{"compound": "B2 FeRh", "space_group": "Pm-3m", "method": "MACE-MPA-0 (machine-learned potential)", "volume [Å³/atom]": 13.7, "measured": "volume 13.41 Å³/atom (diffraction)"}
{"compound": "ordered Hf0.5Ti0.5MoSi2", "space_group": "C2/m", "system": "neutral boron in an interstitial position, 32-site supercell, all Δμ = 0 relative to the elemental phases", "method": "DFT (PBEsol)", "formation energy [eV]": 0.42}
{"compound": "Ni3CoSi8", "space_group": "Cmmm", "system": "neutral silicon vacancy (next to 2 Co, 2 Ni and 6 Si), 24-site supercell, all Δμ = 0 relative to the elemental phases", "method": "MACE-MPA-0 (machine-learned potential)", "formation energy [eV]": 1.19}
{"compound": "ordered W0.5Mo0.5Se0.75Te1.25", "space_group": "P3m1", "system": "neutral tungsten vacancy (next to 6 Te), 36-site supercell, all Δμ = 0 relative to the elemental phases", "method": "rev-vdW-DF2", "formation energy [eV]": 2.62}